At the r2SCAN meta-GGA level, K₂RbCl₃ in No. 164 (remark: without LO-TO splitting) shows a highest-frequency Γ mode without LO–TO splitting of 182 cm⁻¹. According to MACE-MPA-0 (machine-learned potential), LiGeNO in No. 59 (remark: without LO-TO splitting) has a highest-frequency Γ mode without LO–TO splitting of 602 cm⁻¹. According to SevenNet-l3i5 (machine-learned potential), SnY₂N in No. 166 (remark: without LO-TO splitting) has a highest-frequency Γ mode without LO–TO splitting of 271 cm⁻¹. At the PET-OMat-S (machine-learned potential) level, Rh₃Ti₅ in No. 123 (remark: without LO-TO splitting) shows a highest-frequency Γ mode without LO–TO splitting of 322 cm⁻¹. At the DFT (PBEsol) level, Mo₃V₃Ge₂ in No. 155 (remark: without LO-TO splitting) shows a highest-frequency Γ mode without LO–TO splitting of 316 cm⁻¹. At the DFT (PBEsol) level, CaTiPt2Ga in I-4m2 (remark: without LO-TO splitting) shows a highest-frequency Γ mode without LO–TO splitting of 260 cm⁻¹. In experiments on CuCaO2 (infinite-layer, P4/mmm), the highest zone-centre phonon is 573 cm⁻¹ (film, 300 K, infrared reflectivity). According to PET-OMAD-S (machine-learned potential), CuCaO₂ in No. 123 ((100) plane strained biaxially by +3%, remaining dimensions unchanged) (remark: without LO-TO splitting) has a highest-frequency Γ mode without LO–TO splitting of 576 cm⁻¹. According to PET-MAD-S 1.6+D3(BJ) (machine-learned potential), AsSCl in No. 186 (remark: without LO-TO splitting) has a highest-frequency Γ mode without LO–TO splitting of 346 cm⁻¹. At the MACE-MPA-0 (machine-learned potential) level, ZnCuAgGeTe₄ in No. 82 ((001)-plane biaxial strain: -1.5%) (remark: without LO-TO splitting) shows a highest-frequency Γ mode without LO–TO splitting of 194 cm⁻¹. When SnSb2Te4 (R-3m) is measured, the highest zone-centre phonon is 162.4 cm⁻¹ (rhombohedral septuple-layer, single crystal, 300 K, Raman). According to rVV10, SnSb₂Te₄ in No. 166 (remark: without LO-TO splitting) has a highest-frequency Γ mode without LO–TO splitting of 153 cm⁻¹. At the MACE-MPA-0 (machine-learned potential) level, Li2AuInCl6 in R3 (remark: without LO-TO splitting) shows a highest-frequency Γ mode without LO–TO splitting of 305 cm⁻¹. According to r2SCAN meta-GGA, MgScPtCu in F-43m (remark: without LO-TO splitting) has a highest-frequency Γ mode without LO–TO splitting of 286 cm⁻¹. When unstrained GaSe (γ, R3m) is measured, the highest zone-centre phonon is 307.4 cm⁻¹ (single crystal, 298 K, A1 mode, Raman scattering). According to HSE06+D3, gamma-GaSe (+1.6% strain along [112̄0], no Poisson relaxation) (remark: without LO-TO splitting) has a highest-frequency Γ mode without LO–TO splitting of 308 cm⁻¹. At the PET-MAD-S 1.6 (machine-learned potential) level, Ag₂RbFrTe₂ in No. 164 (shear strain of +2.25% between the [112̄0] and [11̄00] directions) (remark: without LO-TO splitting) shows a highest-frequency Γ mode without LO–TO splitting of 126 cm⁻¹. According to r2SCAN meta-GGA, Rb3K3OSe2 in Fmm2 (remark: without LO-TO splitting) has a highest-frequency Γ mode without LO–TO splitting of 350 cm⁻¹. At the HSE06 hybrid DFT level, Au2AgZn in P4/mmm (at 6 GPa) (remark: without LO-TO splitting) shows a highest-frequency Γ mode without LO–TO splitting of 184 cm⁻¹. According to r²SCAN+D3(BJ), Pt₂NbS₃Se₃ in No. 8 (remark: without LO-TO splitting) has a highest-frequency Γ mode without LO–TO splitting of 402 cm⁻¹. According to r²SCAN+D4, GaAlBaB₂O₇ in No. 146 (remark: without LO-TO splitting) has a highest-frequency Γ mode without LO–TO splitting of 1306 cm⁻¹. At the DFT-LDA level, Al₂GaP₂N in No. 44 (remark: without LO-TO splitting) shows a highest-frequency Γ mode without LO–TO splitting of 541 cm⁻¹. At the DFT (PBEsol) level, YSc2In2N5 in R-3m (-0.75% biaxial strain in the (0001) plane) (remark: without LO-TO splitting) shows a highest-frequency Γ mode without LO–TO splitting of 607 cm⁻¹. According to DFT (PBEsol), CsNS₃ in No. 160 (remark: without LO-TO splitting) has a highest-frequency Γ mode without LO–TO splitting of 808 cm⁻¹. According to r2SCAN meta-GGA, Ru₅Nb in No. 65 (remark: without LO-TO splitting) has a highest-frequency Γ mode without LO–TO splitting of 236 cm⁻¹. According to r2SCAN meta-GGA, RbKAuBi in P21/m (remark: without LO-TO splitting) has a highest-frequency Γ mode without LO–TO splitting of 150 cm⁻¹. At the GAM level, Pb₃SnIr₂ in No. 224 (remark: doubtful: the k-mesh, or the interpolation on it, may be too coarse; without LO-TO splitting) shows a highest-frequency Γ mode without LO–TO splitting of 120 cm⁻¹.